Computed values

GGA-PBEsol predicts that smithsonite (zinc carbonate) [R-3c] (remark: without LO-TO splitting) has a highest optical phonon frequency at Γ of 1404 cm⁻¹. Measurements on ZnCO3 (R-3c) find a highest zone-centre phonon of 1408 cm⁻¹ (powder, Raman).
PET-OMat-S (machine-learned potential) gives trigonal Y2InN3 [P-3m1] (remark: without LO-TO splitting) a highest optical phonon frequency at Γ of 546 cm⁻¹.
GGA-PBEsol gives cubic VFeSb (2 GPa) (remark: without LO-TO splitting) a highest optical phonon frequency at Γ of 289 cm⁻¹.
r²SCAN predicts that AlB2-type yttrium diboride [P6/mmm] (+0.75% (10-10) biaxial strain) (remark: without LO-TO splitting) has a highest optical phonon frequency at Γ of 613 cm⁻¹.
GGA-PBEsol gives antifluorite potassium sulphide (remark: without LO-TO splitting) a highest optical phonon frequency at Γ of 168 cm⁻¹.
GGA-PBEsol predicts that AgMo3 [P4/mmm] (remark: without LO-TO splitting) has a highest optical phonon frequency at Γ of 256 cm⁻¹.
PET-OMat-S (machine-learned potential) gives B2 WMo [Pm-3m] (remark: without LO-TO splitting) a highest optical phonon frequency at Γ of 176 cm⁻¹.
GGA-PBEsol predicts that alpha-GeTe [R3m] (+3% biaxial strain in the (11-20) plane) (remark: without LO-TO splitting) has a highest optical phonon frequency at Γ of 134 cm⁻¹. Experiment gives unstrained GeTe (rhombohedral ferroelectric, R3m) a highest zone-centre phonon of 127 cm⁻¹ (Raman scattering).
EAM (force field) gives NiCuAl [P3m1] (remark: doubtful: it relaxed to a cell whose proportions differ from the given one's by over 8%; without LO-TO splitting) a highest optical phonon frequency at Γ of 250 cm⁻¹.
GGA-PBEsol predicts that tetragonal MoTi2N3 [I4/mmm] (remark: without LO-TO splitting) has a highest optical phonon frequency at Γ of 610 cm⁻¹.
GGA-PBEsol predicts that tetragonal zirconium silicon telluride (ZrSiTe) [P4/nmm] (remark: without LO-TO splitting) has a highest optical phonon frequency at Γ of 330 cm⁻¹.
r²SCAN predicts that rhombohedral ScInN2 [R-3m] (remark: without LO-TO splitting) has a highest optical phonon frequency at Γ of 598 cm⁻¹.
r²SCAN gives TiAgAl2 [P4/mmm] (remark: without LO-TO splitting) a highest optical phonon frequency at Γ of 341 cm⁻¹.
LDA predicts that tetragonal Ga2AlP2As [I-4m2] (remark: without LO-TO splitting) has a highest optical phonon frequency at Γ of 436 cm⁻¹.
GGA-PBEsol predicts that tetragonal Cd2SSe [P-4m2] (remark: without LO-TO splitting) has a highest optical phonon frequency at Γ of 251 cm⁻¹.
GGA-PBEsol predicts that rhombohedral HgCdSe2 [R3m] (remark: without LO-TO splitting) has a highest optical phonon frequency at Γ of 181 cm⁻¹.
GGA-PBEsol gives cristobalite-type BAsO4 [I-4] (at 2.5 GPa) (remark: without LO-TO splitting) a highest optical phonon frequency at Γ of 937 cm⁻¹.
LDA predicts that Heusler ScPd2Al [Fm-3m] (remark: without LO-TO splitting) has a highest optical phonon frequency at Γ of 277 cm⁻¹.
PET-OMAD-S (machine-learned potential) predicts that rhombohedral cadmium zirconate (CdZrO3) [R-3] (remark: without LO-TO splitting) has a highest optical phonon frequency at Γ of 619 cm⁻¹.
LDA predicts that hexagonal magnesium diboride (MgB2) [P6/mmm] (in the unit cell of LuB2) (remark: without LO-TO splitting) has a highest optical phonon frequency at Γ of 655 cm⁻¹.
GGA-PBEsol gives trigonal Pb3STe2 [P-3m1] (remark: without LO-TO splitting) a highest optical phonon frequency at Γ of 177 cm⁻¹.
MEAM (force field) predicts that cubic niobium monocarbide (6 GPa) (remark: without LO-TO splitting) has a highest optical phonon frequency at Γ of 534 cm⁻¹. When NbC (Fm-3m) at ambient pressure is measured, the zone-centre TO phonon is 567 cm⁻¹ (zone-centre optical mode, TO and LO not distinguished).
GGA-PBEsol gives calcite-type scandium borate [R-3c] (4.5 GPa) (remark: without LO-TO splitting) a highest optical phonon frequency at Γ of 1236 cm⁻¹.
GGA-PBEsol predicts that ZB indium phosphide (under uniaxial strain of -0.5% in the [111] direction) (remark: without LO-TO splitting) has a highest optical phonon frequency at Γ of 298 cm⁻¹. Measurements on unstrained InP (zinc blende, F-43m) find a highest zone-centre phonon of 302 cm⁻¹ (confocal micro-Raman).